orthorhombic zinc tungstate [#30] | HSE06 hybrid DFT | calculated band-gap energy 4.1 eV
triclinic zinc pyroarsenate [#2] | DFT-LDA | hole effective mass (harmonic mean over directions) 2.181 m₀
orthorhombic lanthanum ferrite [#74], +0.8% biaxial strain parallel to (001) | r2SCAN meta-GGA | volume 12 Å³ per atom; vs experimental value: unstrained LaFeO3 (Pnma): volume = 12.10 Å³/atom (50 K, diffraction)
tetragonal Co1 Fe4 Sb4 [#87] | GGA-PBEsol | volume 17 Å³ per atom
Sc4IrCoNi2 [R-3m] | MACE-MPA-0 (machine-learned potential) | shear modulus (VRH average) 51.13 GPa | Young's modulus E in the Hill approximation 135.2 GPa | C11 193.3 GPa | C12 93.74 GPa | C13 94.06 GPa | C33 191.5 GPa
BaSeI [Immm] | HSE06 hybrid DFT | calculated band-gap energy 3.2 eV
tetragonal Cu5 Ru3 Ti8 [#99] | r2SCAN meta-GGA | volume 14 Å³ per atom
tetragonal Ba1 F1 Ge1 Sc1 [#129] | GLLB-SC | conduction-band effective mass 2.48 m₀
Ti2Fe2In [P4/mbm] | PET-OMat-S (machine-learned potential) | shear modulus (VRH average) 51.10 GPa | Young's modulus E in the Hill approximation 134.8 GPa | C11 194.5 GPa | C12 101.3 GPa | C13 97.89 GPa | C33 145.1 GPa
cubic Mn3 Sn1 [#221] | r2SCAN meta-GGA (remark: not the ground state) | C12 42.94 GPa | C44 58.48 GPa | maximum spin magnetic moment on a single atom 3.744 μ_B | νH 0.216 | longitudinal sound speed in the polycrystalline material 4.068 km s⁻¹ | transverse acoustic velocity vT in polycrystalline form 2.449 km s⁻¹; vs experimental value: Mn3 Sn1 (phase not stated): ordered moment = 3 μB (for Mn, approximate, non-collinear 120 degree order)
tetragonal Ba2 Ga1 O1 Sr1 [#123] | BLYP | average DOS within approximately ±0.2 eV of the Fermi level 0.743 states/eV per atom
orthorhombic Al3 Ir1 Sc1 Sn2 Y2 [#38] | SevenNet-0 (machine-learned potential) | lowest zone-center optical phonon frequency (negative if imaginary) 62.66 cm-1
CrW3C2N2 [P3m1] | MACE-MPA-0 (machine-learned potential) | ΔHf -0.1 eV/atom
cubic Cu3 Ga8 Ir1 [#221] | r2SCAN+SOC (remark: doubtful) | average DOS within approximately ±0.4 eV of the Fermi level 0.374 states/eV per atom
rutile MgF2 [P42/mnm], -1% biaxial strain in the (001) plane | GW (G0W0 from PBE) | calculated minimum direct energy gap 11.61 eV; vs experimental value: unstrained MgF2 (P42/mnm): optical gap = 11.8 eV (single crystal, approximate one-photon absorption edge)
CdHg3S4 [R3m], +2.4% uniaxial strain along [11-20] | SevenNet-l3i5+D3(BJ) (machine-learned potential) | strain energy 1.584 meV/atom | σ (uniaxial, tension positive) 0.816 GPa
cubic iron platinum [#221] | vdW-DF-cx (remark: not the ground state) | calculated band-gap energy 0.0 eV; vs experimental value: FePt (P4/mmm): band gap = 0 eV (metallic, no gap)
cubic Cs3 F1 O4 S1 [#215] | MGGAC | calculated minimum direct energy gap 5.759 eV
Ta6WMo [I4/mmm], +1% biaxial strain in the (110) plane | r2SCAN meta-GGA | lattice constant a 4.601 angstrom | cell length c 13.29 angstrom | D_calc 16.13 g/cm³ | avg. NN distance rNN 2.815 angstrom | distance from molybdenum to the closest atom in its first coordination shell 2.797 angstrom | distance from Mo to its farthest first-shell neighbor 2.797 angstrom
Cs2MgSnS4 [I-42m] | GGA-PBEsol | hole effective mass (harmonic mean over directions) 0.758 m₀ | shear modulus (VRH average) 12.57 GPa | Young's modulus E in the Hill approximation 32.09 GPa | C11 43.02 GPa | C12 9.22 GPa
Pt3PdCo4 [P4mm], spins ferromagnetic | HSE06 hybrid DFT | calculated band-gap energy 0.0 eV
orthorhombic O3 Pb1 Zn2 [#71], 5 GPa | TASK (remark: doubtful) | hole effective mass (harmonic mean over directions) 0.896 m₀
hexagonal Al3 Cu2 Y1 [#191] | HSE06 hybrid DFT | average DOS within approximately ±0.2 eV of the Fermi level 0.206 states/eV per atom
Sn3GeC10 [R3m] | SCAN+rVV10 | average DOS within approximately ±0.4 eV of the Fermi level 0.086 states/eV per atom